DFT results

We ran HSE06+D3 on C₁₀H₈N₂ (space group P2₁/c, monoclinic) (under an applied pressure of 3 GPa) and found that its CBM effective mass is 3.78 m_e.

We ran CHGNet 0.3.0 (machine-learned potential) on rutile F₂Mg (space group P4₂/mnm, tetragonal) ((001) biaxial strain, ε = -2%) (remark: without LO-TO splitting) and found that its maximum zone-center phonon frequency (no LO-TO splitting) is 465 cm⁻¹. In the lab, unstrained F2Mg (rutile, P42/mnm) shows a highest zone-centre phonon of 511.2 cm⁻¹ (single crystal, 300 K, Raman spectroscopy).

We ran PET-OMat-S (machine-learned potential) on Pt₇Ti (space group P6̄m2, hexagonal) and found that its min. optical phonon freq. at Γ (imag. as negative) is 49.15 cm⁻¹.

We ran optB88-vdW on CHfNTi (space group P4/mmm, tetragonal) (remark: without LO-TO splitting) and found that its maximum zone-center phonon frequency (no LO-TO splitting) is 634 cm⁻¹.